We ran r2SCAN+rVV10 on monoclinic C9H4BrN3S2 [P2_1/c] and found that its mean atomic volume is 13 Å³ per atom. In experiments on it, the volume is 13.59 Å³/atom (293 K, diffraction).